compound, symmetry, system, functional, result
Li2CaSiO4, I-42m, -, "a hybrid's calculation of manganese's light (HSE06 ΔSCF on r²SCAN+U's structure, scaled to measurement)", energy of Mn²⁺'s emission 2.29 eV
Mg4Zn7Al10, "P-3, trigonal", (01-11) slab, r2SCAN, surface energy 0.9 J/m²